Calculated properties

Calculations on ordered Zr0.5Ti0.5Si (space group Pmn21, no. 31) ((001) biaxial strain, ε = -0.5%) with MACE-MPA-0 (machine-learned potential) yield an energy relative to the unstrained cell of 0.865 meV/atom and a mean in-plane stress, positive in tension of -1.703 GPa. Calculations on ordered InGa0.5Al0.5O3 (space group R3, no. 146) with MACE-MPA-0 (machine-learned potential) yield a volume of 11.2 Å³/atom. Calculations on ordered Mg0.5Zn0.5O (space group R-3m, no. 166) with PBE+rVV10L yield a mean electron mass of 0.28 m_e. With r²SCAN, we obtain for Cd3Zn3S5Se (space group P3m1) a hole mass (harmonic mean over directions) of 0.374 m_e. Calculations on CaHfAs2 (space group R-3m, no. 166) ((0001) biaxial strain, ε = +1%) with RPBE yield a density of states within about 0.2 eV of the Fermi level of 0.148 states/eV per atom. In the lab, unstrained Fe2O3 (R-3c) shows a volume of 10.04 Å³/atom (diffraction). With GGA-PBE, we obtain for Fe2O3 (space group R-3c, no. 167) (uniaxial strain ∥ [0001]: -1%) a volume of 8.8 Å³/atom. Experimentally, AlAs (F-43m) has a smallest direct gap of 3.02 eV (300 K). Calculations on wurtzite AlAs (space group P63mc, no. 186) with mBJ yield a calculated smallest direct gap of 2.365 eV. With GGA-PBE, we obtain for BaTi2HfO6 (space group P4/mmm, no. 123) (fixed SrTi2HfO6 cell) a mean distance to the nearest neighbour of 2.070 Å and a mean distance from the Ba site to its 12 nearest neighbours of 2.897 Å.